Computed values

Mn6AgZnN2 (P4/mmm) by PBEsol → net magnetic moment μ 1.0 μB/atom
rock-salt tantalum(IV) carbide (Fm-3m), ε_[111] = -1.5%, uniaxial by PBE (remark: doubtful: it includes the strain energy of another functional's geometry) → strain energy 6.572 meV per atom
zinc silicon nitride (P3m1), +3.6% isotropic strain within the (0001) plane by PBE0@PBE → calculated electronic band gap 2.5 eV
GeBi4Te7 (P-3m1), ε_[0001] = -1.5%, uniaxial by rev-vdW-DF2 → calculated electronic band gap 0.4 eV; vs measured: unstrained GeBi4Te7 (layered, alternating Bi2Te3 quintuple and GeBi2Te4 septuple layers, PbBi4Te7 type, P-3m1): band gap 0.17 eV (single crystal, 23 K, ARPES)
CdZn2S3 (Imm2) by PBE → low-frequency dielectric constant 10
wurtzite indium monophosphide (P6_3mc) by PBE → polycrystalline P-wave velocity 4.691 km s⁻¹, shear sound speed (polycrystalline) 2.595 km s⁻¹, θD from the mean sound velocity 289.1 K; vs measured: InP (F-43m): longitudinal speed of sound 5.13 km/s, transverse speed of sound 3.08 km/s, Debye temperature 321 K
BiMn2ScO6 (R3), -1.6% isotropic strain within the (0001) plane by PBE → a-axis length 5.309 Å, c 14.45 Å, theoretical density 6.493 g/cm3, mean NN distance 2.031 Å, distance from bismuth to the closest atom in its first coordination shell 2.352 Å, longest center-to-vertex distance in the Bi coordination polyhedron 2.419 Å
GeSi2 (C2/m), -3% isotropic strain within the (001) plane by Tersoff (force field) → strain energy 20.93 meV per atom, mean in-plane stress σ∥ (positive = tensile) -5.491 GPa